Cs2ThBr5I [I4mm], +1.6% uniaxial strain along [100] by PBE0 → computed minimum direct energy gap 5.577 eV, energy difference ΔE with respect to the unstrained lattice 0.315 meV/atom, uniaxial stress (tension positive) 0.139 GPa
AlB2N3 [#186], at 4 GPa by DFT-HSE06 → computed minimum direct energy gap 6.709 eV
3R-MoSSe [#160], biaxially strained by +1.5% in the (0001) plane by r²SCAN+D3(BJ) → computed minimum direct energy gap 1.523 eV
tin dioxide (SnO2) [#82] by DFT-HSE06 → computed minimum direct energy gap 4.098 eV [expt.: SnO2 (P42/mnm): band gap = 3.5 eV (n-type electrode)]
PdTl2Cl3Br [#38] by DSH+SOC → computed minimum direct energy gap 3.870 eV
tetragonal lead titanate [#99], sheared by +1.5% between the [001] and [100] axes by DD-RSH-CAM (remark: doubtful: differences from other cells or methods may come from unequal k-meshes, smearings or other settings) → computed minimum direct energy gap 4.438 eV
CdHg4Te5 [I-4m2] by B3PW91 → computed minimum direct energy gap 0.221 eV [expt.: Hg0.8Cd0.2Te (alloy, F-43m): band gap = 0.16 eV (298 K, optical absorption)]
cadmium aluminate (CdAl2O4) [#111] by DFT (LDA) → computed minimum direct energy gap 2.556 eV
Cu2ZnSnS4 [I-4], +3.6% biaxial strain in the (001) plane, other dimensions held by HISS → computed minimum direct energy gap 1.937 eV, energy difference ΔE with respect to the unstrained lattice 23.48 meV/atom, average in-plane normal stress (+ tensile, − compressive) 4.803 GPa
Ca2SrBaSb2O [#107], -3.6% biaxial (001) strain at constant perpendicular cell length by PBEsol0 → computed minimum direct energy gap 1.566 eV, energy difference ΔE with respect to the unstrained lattice 32.74 meV/atom, average in-plane normal stress (+ tensile, − compressive) -5.636 GPa
zinc-blende beryllium telluride, uniaxial strain ∥ [001]: +1%, transverse dimensions constant by vdW-DF3-opt2 → computed minimum direct energy gap 3.693 eV [expt.: unstrained BeTe (zinc blende, F-43m): smallest direct gap = 4.1 eV (300 K, optical reflection)]
NbSc2LiO6 [#146], biaxially strained by +3% in the (0001) plane by PBEsol0+SOC → computed minimum direct energy gap 6.119 eV, energy difference ΔE with respect to the unstrained lattice 20.68 meV/atom, average in-plane normal stress (+ tensile, − compressive) 9.493 GPa
barium triselenide (BaSe3) [#63] by DFT-r2SCAN → computed minimum direct energy gap 0.450 eV [expt.: BaSe3 (P-421m): smallest direct gap = 1.7 eV (powder, optical absorption edge)]
Li3PTe4 [#121] by DFT-HSE06 → computed minimum direct energy gap 1.857 eV
SnCuLa3Se7 [#173] by DFT-HSE06 → computed minimum direct energy gap 2.311 eV
Zn2CdMgS4 [#8], biaxially strained by +0.8% in the (001) plane by DFT (LDA) → computed minimum direct energy gap 1.681 eV
MgZn3S4 [P-43m] by HISS+SOC → computed minimum direct energy gap 4.097 eV [expt.: Zn0.75Mg0.25S (alloy, P63mc): band gap = 3.95 eV (film, 300 K, optical transmission)]
Li2Ga2Se3Te [C2], -1% biaxial strain in the (010) plane by DFT-HSE06 → computed minimum direct energy gap 2.962 eV
BaSb2Al2O7 [#155], -1.2% uniaxial deformation along [11-20] by GLLB-SC → computed minimum direct energy gap 5.709 eV
BeMg2S3 [#9] by DFT-HSE06 → computed minimum direct energy gap 4.631 eV
Al2Ga3As3P2 [#8], sheared by +0.75% between the [001] and [010] axes by GW (G0W0@PBEsol) → computed minimum direct energy gap 1.966 eV
ScKTe2 [#166] by DFT-HSE06 → computed minimum direct energy gap 2.245 eV
huanzalaite (magnesium tungstate) by HSEsol → computed minimum direct energy gap 4.863 eV [expt.: band gap = 4.95 eV (77 K, excitation threshold of thermally stimulated luminescence)]
SnSiO4 [Cmmm], at 10 GPa by DFT-PBEsol → computed minimum direct energy gap 2.551 eV